Computed values

1. IrGe2 [Fm-3m]: BEEF-vdW N(E) within ~0.2 eV of EF 0.419 states/eV per atom, mean Fermi velocity ⟨vF⟩ 7.185 10⁵ m/s, GH 22.67 GPa, VRH Young's modulus 64.26 GPa, second-order elastic constant C11 156.1 GPa, second-order elastic constant C12 115.7 GPa
2. Cd3SbBr3 [Pm-3m]: SCAN V/N 28.1 A^3/atom
3. Fe3Co2PtNi2 [Fmmm]: HSE (remark: doubtful: the cell isn't fully relaxed) V/N 12.5 A^3/atom
4. CsScS2 [P6_3/mmc]: LDA calculated lowest direct band-gap energy E_dir 2.331 eV
5. GaAl3BAs5 [R3m]: PET-MAD-S 1.6 (machine-learned potential) V/N 21.1 A^3/atom
6. ordered Mg0.5Zn0.5Ti2Ag [R-3m]: r²SCAN N(E) within ~0.2 eV of EF 0.748 states/eV per atom, spin polarization around the Fermi energy -23.91 %, GH 26.51 GPa, VRH Young's modulus 73.27 GPa, second-order elastic constant C11 190.3 GPa, second-order elastic constant C12 83.35 GPa
7. SbPbF7 [P-1]: HSE calculated lowest direct band-gap energy E_dir 5.587 eV, hole effective mass mh* harmonically averaged over directions 2.932 m0
8. BaNiO2 [P3_121], spins up-up-down: LDA+U magnetic moment per atom 0.17 μB per atom
9. dimorphite (As4S3): SCAN effective mass of electrons 1.09 m0
10. SrCuSeF [P4/nmm], +1.5% biaxial strain in the (001) plane, other dimensions held: GGA-PBEsol calculated lowest direct band-gap energy E_dir 1.145 eV; vs lab value: SrCuSeF (P4/nmm): band gap 2.8 eV (film, UV-vis-NIR optical transmission)
11. CaLaGa4 [F-43m]: PBEsol+D3(BJ) (remark: doubtful: it includes the strain energy of another functional's geometry) ΔEf -0.59 eV atom⁻¹
12. BaAg2GeSSe3 [Cm], -2.25% uniaxial strain along [100], other dimensions held: r²SCAN strain-induced change in total energy 2.115 meV per atom, uniaxial stress (tension positive) -1.081 GPa
13. C2Cl4N3P [Cmcm]: rVV10 lowest zone-center optical phonon frequency (negative if imaginary) 36.39 1/cm
14. UPtGa [P-62m]: HSE magnetic moment per atom 0.72 μB per atom; vs lab value: saturation moment per atom 0.4 μB (Fe2P type, polycrystal, 4.2 K, spontaneous moment)
15. HoSCl [Pmmn], at 2 GPa: r2SCANh calculated energy gap 2.55 eV
16. Cs2LaRuO6 [Fm-3m]: r²SCAN density 6.135 g/cm³, ⟨dNN⟩ 2.187 Å, a-axis length 8.669 Å, mean distance between the cesium site and the 12 closest atoms 3.077 Å